Calculated properties

Formula  Space group  Case  Functional  Remark  Result  experiment
Cd4TeSe3  I-42m  -  r2SCAN+rVV10  -  ρ 5.66 g cm⁻³; formation energy ΔEcp relative to the most competing phases 8 meV/atom; cohesion energy 2.66 eV/atom  -
Pt4SrAs6  C2/c  -  r2SCAN  -  volume 20 Å^3/atom  -
hcp elemental iron  P6_3/mmc  compare: elements  LDA  -  LDA equilibrium volume 9.54 Å^3/atom; formation energy in the local density approximation 0.000 eV/atom; maximum local magnetic moment (LDA) 0.00 μB  Fe (Im-3m): volume = 11.76 Å³/atom (298 K, diffraction)
Zr3LiTe6  P-3m1  -  optB86b-vdW  -  calculated band-gap energy 0.0 eV  -
AlNiNd(11-21)  P-62m  non-spin-polarized  r2SCAN  -  surface energy 1.3 J/m^2  -
ZrSeS  P3m1  -  r2SCAN+D4  -  magnetization M 0.0 μB/atom  -
LaYO4  C2/m  -  r2SCAN  -  enthalpy of formation -3.1 eV/atom  -
Pd6B  C2/c  -  r2SCAN  -  volume 14 Å^3/atom  -
RbNbSBr4  C2  -  HSE06+D3  -  calculated minimum vertical gap between the valence and conduction bands 2.73 eV; calculated Eg (with SOC) 2.52 eV; ρ 4.23 g cm⁻³; formation energy ΔEcp relative to the most competing phases 63 meV/atom  -
PdSrSi  P2_13  -  r2SCAN  -  magnetization M 0.0 μB/atom  -
Rb2Pd3PtO6  R-3m  -  G₀W₀@r2SCAN  -  smallest direct energy gap from single-shot GW with r²SCAN orbitals and eigenvalues 2.85 eV; minimum direct gap minus fundamental gap from G0W0 on top of r2SCAN 0.25 eV  -
Au4K3(130)  Cmcm  -  r2SCAN  -  surface energy 0.4 J/m^2  -
BST 50/50  I4mm  carriers: electrons  HSE06  -  min[E_CB2(k) − E_CB1(k)] for k near the CBM (HSE06, up to 5 eV) 0.31 eV  -
BaLi2SiSe4  I-42m  -  r2SCAN  -  magnetization M 0.0 μB/atom  -
monoclinic tridymite (SiO2)  Cc  interstitial N  r2SCAN  with one O atom pushed out of its site, with the framework broken  binding energy (BE) of one additional N atom -4.18 eV  -
Bi2Ag3Cs3(0001)  R-3m  -  RPBE  on (0001), next to Ag, Bi and Cs  dissociative chemisorption energy of H2 with fragments on neighbouring sites at the RPBE level 1.55 eV  -